DFT results

[LDA] zinc-blende InP(110) surface, 6.3 Å thick film: computed smallest direct gap = 1.046 eV [measured: bulk InP (sphalerite, F-43m): band gap 1.35 eV (at Γ)]
[GGA-PBE] hexagonal N3 Nb1 Ta2 [P-6, No. 174]: bulk modulus B = 295 GPa
[LDA] monoclinic Ge3 Se4 Sn1 [P21/m, No. 11]: hole effective mass (harmonic mean over directions) = 0.168 m_e
[GGA-PBEsol] SrZrBi2 [R-3m], (11-20) surface, 4.3 Å film: surface energy σ = 0.63 J m⁻²
[GGA-PBE] orthorhombic Al2 As2 Ga1 P1(010) surface [Imm2, No. 44], 6.0 Å thick film: conduction band minimum below the vacuum level = 4.86 eV
[LDA] rock-salt InSe(110) surface, 10.5 Å thick film: vacuum work function = 4.63 eV [measured: InSe (R3m): work function 4.5 eV ((001) face, XPS secondary-electron cutoff)]
[GGA-PBE] trigonal Cl6 Cs5 Rb1 [P-3m1, No. 164], chlorine-site sulfur (SCl) (site 3 of 3), 1 out of 18 (remark: doubtful: it includes the strain energy of another functional's geometry): substitution energy E_sub = 3.44 eV
[GGA-PBEsol] In3GaO6 [R3], Pb substituting for In (site 3 of 3), 1 in 12: substitution energy E_sub = 2.20 eV
[r²SCAN] orthorhombic N2 Ta1 W1 [Pmc21, No. 26]: density of states within about 0.4 eV of the Fermi energy = 0.382 states/eV per atom
[GGA-PBEsol] tetragonal Ir3 Rh1(100) surface [I4/mmm, No. 139], 3.8 Å thick film: vacuum work function = 5.67 eV
[GGA-PBE] monoclinic As1 Nb2 P5 Ta3 V1 [Cm, No. 8]: density of states within about 0.4 eV of the Fermi energy = 0.261 states/eV per atom
[MACE-MPA-0+D3(BJ) (machine-learned potential)] monoclinic Ga1 In1 N3 Y1 [Cm, No. 8]: E_form = -0.72 eV per atom
[GGA-PBEsol] tetragonal As2 P1 Pd4 Sb1 Sr2 [P4mm, No. 99]: density of states within about 0.4 eV of the Fermi energy = 0.407 states/eV per atom
[vdW-DF-cx] rhombohedral Nb1 S1 Se1 [R3m, No. 160], nanosheet, thickness of 3 layers: density of states within about 0.2 eV of the Fermi energy = 0.895 states/eV per atom
[GGA-PBEsol] cubic Mo1 Si1 [P213, No. 198]: cell volume per atom = 14.2 Å3/atom
[LDA] monoclinic NaN3(100) surface, 11.8 Å thick film: ionisation energy = 5.78 eV
[PET-OMat-S (machine-learned potential)] CoPdNi [I4mm], (100) surface, 5.3 Å film: surface energy σ = 1.94 J m⁻²
[PET-MAD-S 1.6 (machine-learned potential)] trigonal Pt1 Se1 Te1 [P3m1, No. 156], selenium-site sulfur (SSe), 1 out of 9: substitution energy E_sub = 0.09 eV
[GGA-PBEsol] monoclinic Pd1 Sb2(001) surface [C2/c, No. 15], 15.0 Å thick film: surface energy σ = 0.84 J m⁻²
[PET-OMat-S (machine-learned potential)] tetragonal Co5 N2 Pd3 [I4/mmm, No. 139]: bulk modulus B = 187 GPa
[MACE-MPA-0 (machine-learned potential)] ilmenite NiTiO3(0001) surface [R-3, No. 148], 18.1 Å thick film: surface energy σ = 1.86 J m⁻²
[GGA-PBEsol] orthorhombic Nb1 P2 Ta1(010) surface [Pmm2, No. 25], 11.6 Å thick film: surface energy σ = 3.09 J m⁻²
[GGA-PBEsol] rhombohedral As1 Br1 Mg2 [R3m, No. 160], arsenic-site sulfur (SAs), 14.3% S doping: unit-cell parameter a = 4.354 Å, lattice constant c = 20.62 Å, average bond length at the dopant site (4 nearest neighbors) = 2.473 Å, volumetric strain based on volume per atom = -0.512 %
[GGA-PBEsol] Ti2ZrCN2 [I4/mmm]: E_form = -1.52 eV per atom
[r²SCAN] α-LiAlO2 [R-3m]: computed smallest direct gap = 7.151 eV
[GGA-PBEsol] orthorhombic S4 Sn1 Zr1 [Imma, No. 74] (remark: doubtful: the result may have an error that comes from the set-up or the analysis): average electron effective mass = 0.29 m_e
[GGA-PBEsol] Cu3In2AlO6 [C2/m] (remark: doubtful): hole effective mass (harmonic mean over directions) = 2.926 m_e
[RPBE] cubic Hg3 Te4 Zn1 [P-43m, No. 215]: cell volume per atom = 36.5 Å3/atom
[GGA-PBEsol] tetragonal H4 K2 Pt1(100) surface [I4/mmm, No. 139], 5.7 Å thick film: surface energy σ = 0.23 J m⁻²
[GGA-PBEsol] monoclinic O4 Ta1 Y1(010) surface [P2/c, No. 13], 10.7 Å thick film: ionisation energy = 7.44 eV
[r²SCAN] YNi2B2C [I4/mmm], (100) surface, 7.0 Å film: vacuum work function = 4.06 eV
[HSE06@PBE] Bi2InSbTe6, neutral Sb-on-Bi antisite (site 1 of 2) in a sheet, 20-atom cell: computed largest energy gap near the Fermi level = 0.636 eV, computed gap between the highest occupied and lowest unoccupied levels = 0.636 eV